Computed values

When KTi2TaO6 (P4mm) is calculated with PBE (remark: not the ground state), the density is 4.782 g/cm^3, the mean nearest-neighbour distance is 1.995 Å, the cell parameter a is 3.820 Å, the length of lattice vector c is 9.799 Å and the mean first-shell distance at the Ti site is 2.000 Å.
When NaNbO3 (#38) is calculated with r2SCAN, the density is 4.374 g/cm^3, the mean nearest-neighbour distance is 2.004 Å, the cell parameter a is 3.911 Å, the b-axis length is 5.603 Å, the length of lattice vector c is 5.678 Å and the ⟨d⟩ from the Na site to its 12 NNs is 2.817 Å. In experiments on NaNbO3 (lueshite, Pbcm), the density is 4.44 g/cm³.
We ran PBE+D3(BJ) on HfSeTe (#156) (at 2 GPa) and found that its density is 8.495 g/cm^3, its mean nearest-neighbour distance is 2.717 Å and its ⟨d⟩ from the Hf site to its 6 NNs is 2.753 Å.
We ran PBEsol on MnZnTe2 (#166) and found that its density is 7.048 g/cm^3, its mean nearest-neighbour distance is 2.782 Å, its cell parameter a is 3.891 Å and its ⟨d⟩ from the Mn site to its 6 NNs is 2.754 Å.
When ScAl2N3 (#8) is calculated with PBE, the density is 3.279 g/cm^3, the mean nearest-neighbour distance is 1.930 Å, the cell parameter a is 11.76 Å, the b-axis length is 3.260 Å, the length of lattice vector c is 7.654 Å and the angle between the a and c axes of the conventional cell is 103.3 degrees.
We ran PBE on SiC (R-3m) and found that its density is 3.002 g/cm^3, its mean nearest-neighbour distance is 1.762 Å, its cell parameter a is 3.097 Å, its length of lattice vector c is 16.02 Å and its ⟨d⟩ from the C site to its 4 NNs is 1.836 Å. In the lab, SiC (α (mainly 6H), P63mc) shows a density of 3216 kg/m³, or 3.216 g/cm³ (ceramic, hot-pressed, Al-based sintering aid).
When TiMoS3Se (#156) is calculated with PBE+D3(BJ), the density is 4.829 g/cm^3, the mean nearest-neighbour distance is 2.431 Å, the cell parameter a is 3.255 Å, the length of lattice vector c is 11.95 Å and the ⟨d⟩ from the Ti site to its 6 NNs is 2.413 Å.
When Mn6AlGe (#123) is calculated with PBE (remark: not the ground state), the density is 7.347 g/cm^3, the mean nearest-neighbour distance is 2.529 Å, the cell parameter a is 5.386 Å, the length of lattice vector c is 3.345 Å and the ⟨d⟩ from the Al site to its 12 NNs is 2.594 Å.
We ran rev-vdW-DF2 on In3AlB2N6 (Amm2) and found that its density is 4.877 g/cm^3, its mean nearest-neighbour distance is 1.714 Å, its cell parameter a is 6.295 Å, its b-axis length is 2.992 Å, its length of lattice vector c is 17.25 Å and its ⟨d⟩ from the In site to its 3 NNs is 2.031 Å.
When SiGeO4 (P21212) is calculated with PBE, the density is 5.247 g/cm^3, the mean nearest-neighbour distance is 1.822 Å, the cell parameter a is 4.236 Å, the b-axis length is 4.682 Å, the length of lattice vector c is 5.256 Å and the ⟨d⟩ from the Si site to its 6 NNs is 1.821 Å.
We ran PBE on Sc2GaN3 (#139) and found that its density is 5.045 g/cm^3, its mean nearest-neighbour distance is 2.175 Å, its cell parameter a is 3.160 Å, its length of lattice vector c is 13.29 Å and its ⟨d⟩ from the Ga site to its 6 NNs is 2.217 Å.
We ran PBEsol on HfSi3O8 (#143) and found that its density is 2.919 g/cm^3, its mean nearest-neighbour distance is 1.644 Å, its cell parameter a is 5.305 Å, its length of lattice vector c is 9.119 Å and its ⟨d⟩ from the Hf site to its 4 NNs is 1.926 Å.
We ran PBE on BC8 Si (under biaxial strain of +2% in the (001) plane) and found that its density is 2.453 g/cm^3, its mean nearest-neighbour distance is 2.347 Å, its shortest Si nearest-neighbour distance is 2.347 Å, its longest Si–X distance (X = first-shell neighbor) is 2.433 Å and its lattice strain Δd/d0 of the (001) planes is -1.033 %. Experimentally, Si (Si-III (gamma), cubic, Ia-3) has a density of 2.559 g/cm³ (metastable, after pressure release).
When SbB7N8 (#187) is calculated with PBE+D3(BJ), the density is 3.002 g/cm^3, the mean nearest-neighbour distance is 1.608 Å, the cell parameter a is 2.784 Å, the length of lattice vector c is 25.50 Å and the ⟨d⟩ from the Sb site to its 3 NNs is 1.607 Å.
When AsSbSe2Te (P2/m) is calculated with PBE+D3(BJ), the density is 6.198 g/cm^3, the mean nearest-neighbour distance is 2.756 Å, the cell parameter a is 6.929 Å, the b-axis length is 3.981 Å, the length of lattice vector c is 9.644 Å and the angle between the a and c axes of the conventional cell is 103.8 degrees.
We ran PBE on TaSi7C8 (R3m) and found that its density is 4.467 g/cm^3, its mean nearest-neighbour distance is 1.913 Å, its cell parameter a is 3.130 Å, its length of lattice vector c is 62.26 Å and its ⟨d⟩ from the Ta site to its 4 NNs is 2.071 Å.
We ran PBE on HfS2 (#205) and found that its density is 6.484 g/cm^3, its mean nearest-neighbour distance is 2.572 Å, its cell parameter a is 6.287 Å and its ⟨d⟩ from the Hf site to its 6 NNs is 2.572 Å. In the lab, HfS2 (P-3m1) shows a density of 6.03 g/cm³.
We ran PBEsol on Pb2AlNbO6 (#123) and found that its density is 8.634 g/cm^3, its mean nearest-neighbour distance is 2.082 Å, its cell parameter a is 3.942 Å, its length of lattice vector c is 7.800 Å and its ⟨d⟩ from the Al site to its 6 NNs is 1.955 Å.
We ran r2SCAN on BaAu2 (P6/mmm) and found that its density is 10.41 g/cm^3, its mean nearest-neighbour distance is 3.033 Å, its cell parameter a is 4.860 Å, its length of lattice vector c is 4.141 Å and its ⟨d⟩ from the Au site to its 3 NNs is 2.806 Å. Measurements on it find a = 4.804, c = 4.119 Å (diffraction).
When AgAlC2O6 (#148) is calculated with LDA, the density is 4.373 g/cm^3, the mean nearest-neighbour distance is 1.457 Å, the cell parameter a is 4.639 Å, the length of lattice vector c is 15.58 Å and the ⟨d⟩ from the Ag site to its 6 NNs is 2.410 Å.
When KLaTi2O6 (#123) is calculated with PBEsol, the density is 5.187 g/cm^3 and the mean nearest-neighbour distance is 2.102 Å.
When zinc-blende GaSb (F-43m) (+2% uniaxial strain along [001]) is calculated with PBEsol, the density is 5.526 g/cm^3, the mean nearest-neighbour distance is 2.654 Å, the shortest Sb nearest-neighbour distance is 2.654 Å, the longest Sb–X distance (X = first-shell neighbor) is 2.654 Å and the ⟨ε⊥⟩ is -0.580 %. In experiments on unstrained GaSb (F-43m), the density is 5.619 g/cm³ (single crystal, 293 K).
When AuFeP (#189) is calculated with PBE, the density is 10.23 g/cm^3, the mean nearest-neighbour distance is 2.360 Å, the cell parameter a is 6.817 Å, the length of lattice vector c is 3.434 Å and the ⟨d⟩ from the Au site to its 4 NNs is 2.536 Å.
We ran PBE on PrAuPb (#194) and found that its density is 11.28 g/cm^3, its mean nearest-neighbour distance is 3.043 Å, its cell parameter a is 4.937 Å, its length of lattice vector c is 7.603 Å and its ⟨d⟩ from the Pb site to its 3 NNs is 2.851 Å. Experiment gives PrAuPb (P63/mmc) a = 4.785, c = 7.681 Å (CaIn2 type, X-ray powder diffraction).
When cubic CsSnBr3 (#221) is calculated with PBEsol, the density is 4.219 g/cm^3, the mean nearest-neighbour distance is 3.131 Å, the cell parameter a is 5.783 Å and the ⟨d⟩ from the Sn site to its 6 NNs is 2.891 Å. Measurements on it find a = 5.803 Å (cubic perovskite, 300 K, powder XRD).
We ran PBEsol on TiTaAl2 (#123) and found that its density is 7.334 g/cm^3, its mean nearest-neighbour distance is 2.803 Å, its cell parameter a is 3.964 Å, its length of lattice vector c is 4.073 Å and its ⟨d⟩ from the Al site to its 12 NNs is 2.829 Å.
We ran rev-vdW-DF2 on CuPbO2 (#99) and found that its density is 8.440 g/cm^3, its mean nearest-neighbour distance is 2.077 Å, its cell parameter a is 3.906 Å, its length of lattice vector c is 3.904 Å and its ⟨d⟩ from the Cu site to its 4 NNs is 1.966 Å.
We ran PBE+D3(BJ) on PtSSe (P-3m1) and found that its density is 9.209 g/cm^3, its mean nearest-neighbour distance is 2.461 Å, its cell parameter a is 3.673 Å, its length of lattice vector c is 9.448 Å and its ⟨d⟩ from the Pt site to its 6 NNs is 2.461 Å.
We ran PBE on CuF (#186) and found that its density is 5.674 g/cm^3, its mean nearest-neighbour distance is 1.933 Å, its cell parameter a is 2.861 Å, its length of lattice vector c is 6.815 Å and its ⟨d⟩ from the F site to its 4 NNs is 2.144 Å.
We ran PBE on Ni2SeTe (#164) and found that its density is 7.914 g/cm^3, its mean nearest-neighbour distance is 2.566 Å, its cell parameter a is 3.877 Å, its length of lattice vector c is 10.45 Å and its mean first-shell distance at the Ni site is 2.591 Å.
When TaTiN2 (#123) is calculated with LDA, the density is 10.97 g/cm^3, the mean nearest-neighbour distance is 2.130 Å, the cell parameter a is 3.021 Å, the length of lattice vector c is 4.259 Å and the ⟨d⟩ from the Ti site to its 6 NNs is 2.134 Å.
When SnZn2O3 (#119) is calculated with PBEsol, the density is 5.938 g/cm^3, the mean nearest-neighbour distance is 2.037 Å, the cell parameter a is 3.355 Å, the length of lattice vector c is 14.78 Å and the ⟨d⟩ from the Sn site to its 4 NNs is 2.299 Å.